First-principles data

Compound; Space group; System; Method; Volume [Å³/atom]; lab value
ZnS; No. 186; biaxially strained by +2% in the (0001) plane; DFT-PBEsol; 19.7; unstrained ZnS (8-layer polytype, P63mc): volume 19.71 Å³/atom (diffraction)
Sc₅Sb₄Se; No. 71; -; DFT-PBEsol; 23.6; -
CdSnCl6; P312; -; DFT-r2SCAN; 24.6; -
Cu2ZnSnSSe3; P1; -; DFT-r2SCAN; 22.2; -